intermetallic Zn2InSn2 (I4/mmm)
functional: r2SCAN+SOC
density of states within about 0.2 eV of the Fermi level: 0.348 states/eV per atom

Ti2AlC MAX phase (P63/mmc)
functional: LDA
volume: 13 Å³ per atom

AgTlVF6 (silver thallium vanadium fluoride) (F-43m), -3% biaxial strain in the (111) plane
functional: r2SCAN
remark: doubtful: the run may have ended in a false, metastable or unconverged electronic or spin state
density of states within about 0.2 eV of the Fermi level: 0.915 states/eV per atom
energy relative to the unstrained cell: 2.570 meV/atom

intermetallic Sc5Zn4Al (P4/mmm)
functional: HSE06
elastic constant C33: 112.2 GPa
elastic constant C44: 82.36 GPa
Poisson's ratio (Hill average): 0.225
longitudinal speed of sound in a polycrystal: 5.774 km/s
transverse speed of sound in a polycrystal: 3.441 km/s
elastic Debye temperature: 425.5 K

Fe6InGe (iron indium germanide) (P4/mmm), on the lattice of Fe6AlGe
functional: PBEsol
net moment: 1.7 μB per atom

hexagonal vanadium diboride
functional: LDA
lowest optical phonon at the zone centre (negative if imaginary): 495.5 cm⁻¹

carbon disulfide (Cmce), -0.8% biaxial strain in the (001) plane
functional: HLE16
onset of strong absorption (10 per μm): 3.729 eV
reflectance at 589 nm: 12.47 %
refractive index at 589 nm: 2.092
extinction coefficient at 589 nm: 0.000
refractive index at 193 nm: 1.029
extinction coefficient at 193 nm: 0.003

ordered W0.75Mo0.25O3 (Pmm2), -0.5% biaxial strain in the (010) plane
functional: PBEsol
remark: doubtful
mean electron mass: 0.23 electron masses

Mg7Se5Te2 (R3m), +1% uniaxial strain along [11-20]
functional: r2SCAN
mean transverse strain: -0.332 %

SrEuGa8 (C2/m)
functional: PBEsol
energy of formation: -0.5 eV per atom

BaSrCrNbO6 (F-43m), spins alternating (111) planes
functional: GAM
net moment: 0.0 μB per atom

ScGaAlN3 (P3m1), +1.8% shear strain between [0001] and [11-20]
functional: r2SCAN+rVV10
computed band gap: 1.7 eV

In5AlP4Sb2 (Pm)
functional: PBEsol
volume: 27 Å³ per atom

Ag3CuSe2 (silver copper selenide) (R32), -1.5% biaxial strain in the (11-20) plane, other dimensions held
functional: PET-OMAD-S (machine-learned potential)
energy relative to the unstrained cell: 4.918 meV/atom
mean in-plane stress, positive in tension: -2.730 GPa

chalcopyrite CuGaTe2 (I-42d), +3% uniaxial strain along [100], other dimensions held
functional: r2SCAN
hole mass (harmonic mean over directions): 0.158 m_e
energy relative to the unstrained cell: 5.894 meV/atom
uniaxial stress, positive in tension: 2.260 GPa
lab value: CuGaTe2 (I-42d): hole mass 0.65 m_e (powder, doped, 300 K, density-of-states mass from measured Seebeck and Hall data)

CaV2Se4 (calcium vanadium selenide) (C2/m)
functional: PBEsol
energy of formation: -1.0 eV per atom

intermetallic Ti7Pb4 (R-3m)
functional: HSE06
density of states within about 0.4 eV of the Fermi level: 0.670 states/eV per atom

In2Ga2Al3P7 (indium gallium aluminum phosphide) (R3m)
functional: PET-MAD-S 1.6 (machine-learned potential)
lowest optical phonon at the zone centre (negative if imaginary): 39.60 cm⁻¹

Cu2SiSe3 (Cmc21)
functional: PBEsol
volume: 20 Å³ per atom

MgSc3N (magnesium scandium nitride) (Cmmm)
functional: BEEF-vdW
volume: 19 Å³ per atom

Ti (Pm-3n)
functional: PBEsol
density of states within about 0.2 eV of the Fermi level: 2.415 states/eV per atom
spin polarisation near the Fermi level: -13.53 %
largest spin moment on one atom: 0.253 μB

BeCd5S4Te2 (P3m1)
functional: MACE-MPA-0 (machine-learned potential)
elastic constant C44: 12.51 GPa
Poisson's ratio (Hill average): 0.353
longitudinal speed of sound in a polycrystal: 3.694 km/s
transverse speed of sound in a polycrystal: 1.760 km/s
elastic Debye temperature: 195.6 K

copper niobium sulfide (I-42m), on the lattice of Cu3NbSe4
functional: PET-OMAD-S (machine-learned potential)
shear modulus (Hill average): 23.88 GPa
Young's modulus (Hill average): 58.95 GPa
elastic constant C11: 61.60 GPa
elastic constant C12: 24.68 GPa
elastic constant C13: 24.72 GPa
elastic constant C33: 61.40 GPa

C16H4I4N4 (P-1)
functional: r2SCAN+D3(BJ)
volume: 15 Å³ per atom

Bi2Te3-type indium(III) telluride
functional: LDA
computed band gap: 0.0 eV
lab value: In2Te3 (F-43m): band gap 1.0 eV (298 K)

BeHgZn3Se5 (beryllium mercury zinc selenide) (Imm2)
functional: HSE06
computed smallest direct gap: 1.879 eV

In2B2NAs3 (Amm2)
functional: r2SCAN
remark: doubtful
density of states within about 0.2 eV of the Fermi level: 0.359 states/eV per atom

Ca2Co3NiSi4 (C222)
functional: HSE06
computed band gap: 0.0 eV

intermetallic AgCu4NiIn2 (Pm)
functional: PET-OMat-S (machine-learned potential)
lowest optical phonon at the zone centre (negative if imaginary): 54.33 cm⁻¹

TaSiAs (P3112)
functional: rev-vdW-DF2
remark: doubtful: the average over energy may be far from the value at the Fermi level itself, and can even change the other way
density of states within about 0.2 eV of the Fermi level: 0.449 states/eV per atom

Ir2Ga2Ge (iridium gallium germanide) (P-3m1)
functional: MACE-MPA-0 (machine-learned potential)
remark: doubtful: it relaxed to a cell whose proportions differ from the given one's by over 8%
shear modulus (Hill average): 52.04 GPa
Young's modulus (Hill average): 141.8 GPa
elastic constant C11: 236.8 GPa
elastic constant C12: 132.3 GPa
elastic constant C13: 145.8 GPa
elastic constant C33: 229.9 GPa

Mn6FeGaC2 (Fm-3m)
functional: MACE-MPA-0 (machine-learned potential)
volume: 11 Å³ per atom